Calculated properties

crystal & symmetry & system & method & remark & result & measured \\
\hline
B5P2AsBi2 & C2, #5 & pressure: 20 GPa & HSE06 & - & computed lowest direct bandgap 2.134 eV & - \\
Nb4Mo3Pt & Pmmm & - & r²SCAN & - & distance from Pt to its farthest first-shell neighbor 3.260 Å & - \\
TiTa2Ge2Si4 & C222 & - & MACE-MPA-0 (machine-learned potential) & - & G_Hill 128.9 GPa; Young's modulus E in the Hill approximation 317.9 GPa; ν_VRH 0.234; polycrystalline longitudinal elastic wave velocity vl 6.701 km/s; S-wave velocity of the polycrystalline material 3.951 km/s; elastic-constant Debye temperature TD 529.5 K & - \\
YPdZnGe2 & I-4m2, #119 & - & r²SCAN & without LO-TO splitting & highest-frequency Γ mode without LO–TO splitting 273 1/cm & - \\
BaCuO4 & P-1 & - & MS0 & doubtful & mh* (harmonic average over directions) 2.739 m_e & - \\
Ca2CdI6 & C2/m, #12 & - & r²SCAN+D3(BJ) & - & mh* (harmonic average over directions) 0.745 m_e & - \\
NaLiCdO2 & C2/m & +2.25% biaxial strain in the (001) plane, other dimensions held & HSE06 & - & wavenumber of the lowest-lying optical phonon at the Brillouin zone centre (negative if imaginary) 54.05 1/cm & - \\
BaNb2O6 & C2/m, #12 & under uniaxial strain of -0.8% in the [001] direction & GW (G0W0 from r²SCAN) & - & computed energy band gap 5.5 eV & unstrained BaNb2O6 (C2221): band gap 3.84 eV (powder, diffuse reflectance) \\